DFT results

At the DFT-HSE06 level, CMgMoTi in P6_3mc (on the lattice of TiMoInC) shows a density of states within about 0.2 eV of the Fermi energy of 0.493 states/eV per atom.

At the DFT-PBEsol level, lanthanum oxyorthosilicate in C2/c (+3% biaxial strain in the (001) plane, other dimensions held) shows a wavenumber of the lowest-lying optical phonon at the Brillouin zone centre (negative if imaginary) of 61.09 cm-1, a mean electronic dielectric constant ε_∞ of 3.529 and a directionally averaged long-wavelength refractive index of 1.879. Experimentally, unstrained La2SiO5 (P21/c) has a refractive index of 1.875 (at 589 nm, greatest principal value).

At the PET-OMat-S (machine-learned potential) level, iron tetraboride in Pnnm (+3% biaxial strain in the (001) plane) shows a cell volume per atom of 7.4 Å^3/atom. In experiments on unstrained FeB4 (Pnnm), the volume is 7.28 Å³/atom (diffraction).

At the MACE-MPA-0 (machine-learned potential) level, CdZn4Se3Te2 in Cm shows a compression modulus of 47 GPa.

According to DFT-PBEsol, PSb2Sc4Si in P-3m1 has a cell volume per atom of 21.5 Å^3/atom.

At the MACE-MPA-0 (machine-learned potential) level, CuMoO4 in Cmmm shows a cell volume per atom of 11.9 Å^3/atom. Experiment gives CuMoO4 (P-1) a volume of 12.68 Å³/atom (diffraction).

According to DFT-PBEsol, LiO3U in R-3c has a compression modulus of 126 GPa.

According to DFT-PBEsol, RuCo3GeSi3 in R3 (-2% biaxial strain in the (0001) plane) has a lattice parameter a of 6.225 Å, a unit cell dimension c of 8.066 Å, a mass density of 8.000 g/cc, a mean NN distance of 2.312 Å, a distance from cobalt to the closest atom in its first coordination shell of 2.298 Å and a maximum distance from Co to its first-shell neighbors of 2.873 Å.

According to SevenNet-l3i5 (machine-learned potential), Mn6SiGeC2 in I-42m (+2% biaxial strain in the (001) plane) has a cell volume per atom of 11.3 Å^3/atom.

According to vdW-DF-cx, Co4Pt in I4/m (spins parallel) has a density of states within about 0.4 eV of the Fermi energy of 1.207 states/eV per atom, a spin polarization near E_F of -50.84 % and a maximum local spin moment of 1.625 μB.

At the DFT-r2SCAN level, beta-NbPt3 (-2.4% biaxial strain in the (010) plane) shows a maximum distance from Pt to its first-shell neighbors of 2.875 Å and a strain component in the direction normal to (010) of 2.322 %.

According to DFT-PBEsol, FeMn3Ni3 in P1 has a mass density of 8.880 g/cc, a mean NN distance of 2.422 Å, a lattice parameter a of 2.455 Å, a cell parameter along the b axis of 4.254 Å, a unit cell dimension c of 7.443 Å and an average Ni-site bond length (12 nearest neighbors) of 2.469 Å.

At the vdW-DF-C09 level, AgCa4Mg3Sr4 in P1 (at 1 GPa) (remark: doubtful: the cells may differ in a second way, such as a distortion that only some of them made, so their differences needn't come from the stated change) shows a density of states within about 0.4 eV of the Fermi energy of 0.940 states/eV per atom.

According to DFT-r2SCAN, AgLaSSrTe2 in Cmcm has a heat of formation of -1.63 eV/atom.

At the DFT-r2SCAN level, InNaSe2 in I-42d (on the lattice of NaInS2) shows an average electron effective mass of 0.23 m_e.

At the WC level, MgPb2Te4Zn in Pm shows a directional harmonic mean hole mass ⟨1/m_h*⟩⁻¹ of 0.477 m_e.